{"formula": "rubidium scandium oxide RbScO2", "sg": "P63/mmc", "xc": "TPSSh", "calculated smallest direct gap [eV]": 5.003}
{"formula": "Ti-Hf-In compound Ti3HfIn2", "sg": "P4/mmm", "xc": "HSE06 hybrid DFT", "remark": "doubtful: it includes the strain energy of another functional's geometry", "formation energy [eV/atom]": -0.14}
{"formula": "indium gallium aluminum nitride InGaAl3N5", "sg": "Imm2", "xc": "revTPSS", "remark": "doubtful", "hole mass (harmonic mean over directions) [m_e]": 0.547}
{"formula": "As4Se3SBr4", "sg": "Cm", "xc": "PET-OMat-S+D3(BJ) (machine-learned potential)", "formation energy [eV/atom]": -0.42}
{"formula": "Pb2TaO4", "sg": "I4/mmm", "case": "at 2 GPa", "xc": "GGA-PBEsol", "remark": "without LO-TO splitting", "highest zone-center phonon frequency [cm-1]": 585}
{"formula": "NiCoO2", "sg": "R-3m", "xc": "DFT-LDA", "volume [Å³/atom]": 9.1}
{"formula": "BeZn2SeTeS", "sg": "Cm", "xc": "HSE06 hybrid DFT", "mean distance from Te to its 4 nearest neighbours [Å]": 2.561, "mean distance from S to its 4 nearest neighbours [Å]": 2.320}
{"formula": "Mo-Ni compound MoNi3", "sg": "Pm-3n", "xc": "GGA-PBEsol", "formation energy [eV/atom]": -0.06}
{"formula": "LuSc5N6", "sg": "P-3m1", "xc": "HSE12s+SOC", "calculated smallest direct gap [eV]": 2.016}
{"formula": "VMoN", "sg": "Imma", "case": "on the lattice of TiMoN", "xc": "GGA-PBEsol", "density of states within about 0.2 eV of the Fermi level [states/eV per atom]": 0.570, "Drude plasma energy (mean over directions) [eV]": 3.144, "resistivity times mean free path, ρλ (mean over directions) [10⁻¹⁶ Ω m²]": 16.19}
{"formula": "mercury zinc sulfide HgZn4S5", "sg": "I-4m2", "xc": "GGA-PBEsol", "elastic Debye temperature [K]": 293.8}
{"formula": "MgZnGeSe3S", "sg": "P1", "xc": "GGA-PBEsol", "static dielectric constant": 10.1}
{"formula": "CaCdAsH", "sg": "P63mc", "xc": "r2SCAN meta-GGA", "hole mass (harmonic mean over directions) [m_e]": 0.498}
{"formula": "delafossite CuGaO2", "case": "at 10 gigapascals", "xc": "r2SCAN meta-GGA", "volume [Å³/atom]": 10.3, "expt.": "CuGaO2 (R-3m) at ambient pressure: volume = 11.32 Å³/atom (diffraction)"}
{"formula": "NiAlSb", "sg": "F-43m", "xc": "optPBE-vdW", "formation energy [eV/atom]": -0.31}
{"formula": "cadmium zinc tin arsenide CdZnSn2As4", "sg": "I-4", "case": "at 4.5 gigapascals", "xc": "PET-OMat-S (machine-learned potential)", "volume [Å³/atom]": 25.9}
{"formula": "KMgAgTe2", "sg": "I-4m2", "xc": "r²SCAN+D4", "calculated smallest direct gap [eV]": 2.083}
{"formula": "Ir4Ni", "sg": "I4/m", "xc": "GGA-PBEsol", "elastic constant C33 [GPa]": 540.9, "elastic constant C44 [GPa]": 232.4, "Poisson's ratio (Hill average)": 0.272, "longitudinal speed of sound in a polycrystal [km/s]": 5.463, "transverse speed of sound in a polycrystal [km/s]": 3.058, "elastic Debye temperature [K]": 426.6}
{"formula": "V-Pd-Zn compound VPd2Zn", "sg": "Cmmm", "xc": "r2SCAN meta-GGA", "density of states within about 0.4 eV of the Fermi level [states/eV per atom]": 0.647}
{"formula": "fluorite-type SrCl2", "sg": "Fm-3m", "xc": "GGA-PBEsol", "bulk modulus [GPa]": 38, "expt.": "bulk modulus = 32.83 GPa (fluorite, 300 K, isothermal, from single-crystal constants, pulse ultrasonic elastic constants)"}
{"formula": "ZrSiC2", "sg": "P63mc", "xc": "r2SCAN meta-GGA", "mean electron effective mass [m_e]": 0.25}
{"formula": "zirconium selenide ZrSe", "sg": "P-6m2", "case": "with the lattice vectors of ZrTe", "xc": "TM", "calculated band gap [eV]": 0.00}
{"formula": "Pt-Ga compound Pt7Ga", "sg": "Fm-3m", "xc": "GGA-PBEsol", "remark": "without LO-TO splitting", "highest zone-center phonon frequency [cm-1]": 209}
{"formula": "Cd2GeTe4", "sg": "I-4", "xc": "PET-MAD-S 1.6 (machine-learned potential)", "lowest optical phonon at the zone centre (negative if imaginary) [cm⁻¹]": 44.63}